First-principles data

MoCo3Si8 (Cmmm) by DFT-LDA => mass density 5.239 g/cm^3, avg. NN distance r<sub>NN</sub> 2.294 Å, a 7.390 Å, cell parameter along the b axis 11.75 Å, c lattice constant 3.631 Å, mean distance between the molybdenum site and the 8 closest atoms 2.485 Å
HfPdSe<sub>4</sub> (P2/m) by r²SCAN+rVV10 => mass density 7.171 g/cm^3, avg. NN distance r<sub>NN</sub> 2.570 Å, a 5.992 Å, cell parameter along the b axis 3.741 Å, c lattice constant 6.208 Å, angle between the a and c axes of the conventional cell 91.38 °
RbYCdN2 (P222) by DFT (PBEsol) => mass density 4.375 g/cm^3, avg. NN distance r<sub>NN</sub> 2.468 Å
PbSiBi<sub>2</sub> (R3m) by DFT (PBEsol) => mass density 8.021 g/cm^3, avg. NN distance r<sub>NN</sub> 2.860 Å, a 4.892 Å, c lattice constant 19.57 Å, average distance from the Bi site to its first coordination shell 2.884 Å
TiCoPt<sub>3</sub>Si<sub>10</sub> (R3m) by DFT (PBE) => mass density 6.829 g/cm^3, avg. NN distance r<sub>NN</sub> 2.426 Å, a 3.885 Å, c lattice constant 54.29 Å, mean distance between the platinum site and the 8 closest atoms 2.502 Å
Te2SeO9 (P-3m1) by DFT (PBE) => mass density 4.856 g/cm^3, avg. NN distance r<sub>NN</sub> 1.868 Å, a 5.361 Å, c lattice constant 6.568 Å, mean distance between the selenium site and the 6 closest atoms 1.833 Å
GaYN2 (P4/mmm) by DFT (PBE) => mass density 6.023 g/cm^3, avg. NN distance r<sub>NN</sub> 2.330 Å, a 3.323 Å, c lattice constant 4.660 Å, mean distance between the yttrium site and the 6 closest atoms 2.343 Å
Ni<sub>3</sub>AuAg<sub>2</sub> (P-3m1) by DFT (PBE) => mass density 11.43 g/cm^3, avg. NN distance r<sub>NN</sub> 2.637 Å, a 4.323 Å, c lattice constant 5.287 Å, mean distance between the silver site and the 14 closest atoms 2.821 Å
γ-Si3N4 (Fd-3m) by DFT (PBE) => mass density 3.942 g/cm^3, avg. NN distance r<sub>NN</sub> 1.817 Å, a 7.790 Å, shortest interatomic distance involving Si 1.787 Å; vs expt.: density 3.93 g/cm³ (γ, powder, X-ray density, X-ray diffraction), a = 7.738 Å (cubic spinel (gamma), powder, quoted from earlier experiment)
Sn3S2Se4 (P-3m1), P-3m1 order with 17% unlike pairs by r²SCAN+D3(BJ) => mass density 5.399 g/cm^3, avg. NN distance r<sub>NN</sub> 2.655 Å, a 3.771 Å, c lattice constant 18.38 Å
GeWO<sub>5</sub> (Pmm2) by DFT (PBEsol) => mass density 6.569 g/cm^3, avg. NN distance r<sub>NN</sub> 1.834 Å, a 3.644 Å, cell parameter along the b axis 7.406 Å, c lattice constant 6.303 Å, average distance from the Ge site to its first coordination shell 2.105 Å
MoCo<sub>2</sub> (Fd-3m) by DFT (PBEsol) => mass density 10.18 g/cm^3, avg. NN distance r<sub>NN</sub> 2.443 Å, a 6.534 Å, mean distance between the molybdenum site and the 16 closest atoms 2.739 Å
Ca<sub>3</sub>AsF<sub>3</sub> (Pm-3m) by DFT (PBEsol) => mass density 2.774 g/cm^3, avg. NN distance r<sub>NN</sub> 2.662 Å, a 5.325 Å, mean distance between the fluorine site and the 4 closest atoms 2.662 Å
PbZnSeTe (R3m) by DFT (PBE) => mass density 5.886 g/cm^3, avg. NN distance r<sub>NN</sub> 2.720 Å, a 4.207 Å, c lattice constant 26.45 Å, mean distance between the lead site and the 4 closest atoms 3.151 Å
Mn3Pd3AsP2 (P-6) by DFT (PBEsol) => mass density 8.219 g/cm^3, avg. NN distance r<sub>NN</sub> 2.426 Å, a 6.358 Å, c lattice constant 3.584 Å, mean distance between the palladium site and the 4 closest atoms 2.413 Å
cubic KLaNbTiO₆ (F-43m) by DFT (PBEsol) => mass density 5.604 g/cm^3, avg. NN distance r<sub>NN</sub> 2.128 Å, a 7.892 Å, mean distance between the niobium site and the 6 closest atoms 1.987 Å
cubic SrSnO3 (Pm-3m) by DFT (PBE) => mass density 6.122 g/cm^3, avg. NN distance r<sub>NN</sub> 2.220 Å, a 4.101 Å, mean distance between the tin site and the 6 closest atoms 2.051 Å; vs expt.: SrSnO3 (orthorhombic, Pnma): density 6.56 g/cm³ (powder, X-ray density)
epsilon-FeSi (P213), -1% uniaxial strain along [001] by DFT (PBE) => mass density 6.366 g/cm^3, avg. NN distance r<sub>NN</sub> 2.274 Å, shortest Si–neighbor distance in the first coordination shell 2.274 Å, d<sub>max</sub> from Si to its first coordination shell 2.765 Å, mean ε<sub>trans</sub> 0.267 %; vs expt.: unstrained FeSi (P213): density 6.17 g/cm³
orthorhombic ordered In₀.₂Ga₀.₂Al₀.₆Sb (Imm2) by DFT (PBEsol) => mass density 4.809 g/cm^3, avg. NN distance r<sub>NN</sub> 2.683 Å, a 4.405 Å, cell parameter along the b axis 4.408 Å, c lattice constant 31.09 Å, mean distance between the antimony site and the 4 closest atoms 2.697 Å
HgCd3S3Te (Cm) by DFT (PBEsol) => mass density 5.874 g/cm^3, avg. NN distance r<sub>NN</sub> 2.563 Å, a 15.68 Å, cell parameter along the b axis 4.247 Å, c lattice constant 7.306 Å, angle between the a and c axes of the conventional cell 117.7 °
Sr<sub>2</sub>BiNbO<sub>6</sub> (P4/mmm) by DFT (r2SCAN) => mass density 6.267 g/cm^3, avg. NN distance r<sub>NN</sub> 2.228 Å, a 4.242 Å, c lattice constant 8.439 Å, mean distance between the bismuth site and the 6 closest atoms 2.182 Å
TiHfCN (R3m) by DFT (PBEsol) => mass density 9.757 g/cm^3, avg. NN distance r<sub>NN</sub> 2.186 Å, a 3.125 Å, c lattice constant 15.24 Å, mean distance between the titanium site and the 6 closest atoms 2.175 Å
Hg<sub>2</sub>SSe (P3m1) by DFT (PBE) => mass density 7.351 g/cm^3, avg. NN distance r<sub>NN</sub> 2.635 Å, a 4.337 Å, c lattice constant 28.41 Å, mean distance between the mercury site and the 4 closest atoms 2.660 Å
RbHgF<sub>3</sub> (Pm-3m), +1% biaxial strain in the (001) plane by DFT (PBE) => mass density 5.684 g/cm^3, avg. NN distance r<sub>NN</sub> 2.508 Å, shortest F–neighbor distance in the first coordination shell 2.296 Å, d<sub>max</sub> from F to its first coordination shell 2.336 Å, strain perpendicular to the (001) plane -0.731 %
cubic ZnIn2S4 (Fd-3m) by DFT (PBEsol) => mass density 4.741 g/cm^3, avg. NN distance r<sub>NN</sub> 2.432 Å, a 10.59 Å, mean distance between the indium site and the 6 closest atoms 2.606 Å; vs expt.: density 4.74 g/cm³ (spinel, prepared at 40 kbar and 670 K, quenched), a = 10.622 Å
wurtzite zinc selenide (P6<sub>3</sub>mc) by r²SCAN+D3(BJ) => mass density 5.356 g/cm^3, avg. NN distance r<sub>NN</sub> 2.440 Å, a 3.977 Å, c lattice constant 6.536 Å, shortest interatomic distance involving Zn 2.440 Å; vs expt.: density 5.26 g/cm³ (wurtzite, 300 K), a = 3.98, c = 6.53 Å (wurtzite)
barium iron niobate (Ba<sub>2</sub>FeNbO<sub>6</sub>) (I4/mmm) by DFT (PBEsol) => mass density 6.533 g/cm^3, avg. NN distance r<sub>NN</sub> 2.173 Å
TiWO<sub>5</sub> (I4mm) by DFT (r2SCAN) => mass density 4.244 g/cm^3, avg. NN distance r<sub>NN</sub> 1.849 Å, a 5.145 Å, c lattice constant 9.216 Å, mean distance between the titanium site and the 5 closest atoms 1.887 Å
cesium cadmium triiodide (CsCdI<sub>3</sub>) (Pm-3m) by DFT (r2SCAN) => mass density 4.848 g/cm^3, avg. NN distance r<sub>NN</sub> 3.241 Å, a 5.985 Å, mean distance between the iodine site and the 2 closest atoms 2.993 Å
MgGeO2 (P4/nmm) by rev-vdW-DF2 => mass density 3.977 g/cm^3, avg. NN distance r<sub>NN</sub> 2.004 Å, a 3.815 Å, c lattice constant 7.397 Å, mean distance between the magnesium site and the 4 closest atoms 1.959 Å
zirconium disulfide (ZrS<sub>2</sub>) (P-3m1) by PBE+D3(BJ) => mass density 3.946 g/cm^3, avg. NN distance r<sub>NN</sub> 2.557 Å, a 3.634 Å, c lattice constant 5.716 Å, shortest interatomic distance involving Zr 2.557 Å; vs expt.: density 3.82 g/cm³ (hexagonal, 298 K), a = 3.662 Å (hexagonal)
YScAlN<sub>3</sub> (Cm) by DFT (PBEsol) => mass density 4.886 g/cm^3, avg. NN distance r<sub>NN</sub> 2.123 Å, a 14.22 Å, cell parameter along the b axis 3.161 Å, c lattice constant 6.316 Å, angle between the a and c axes of the conventional cell 103.7 °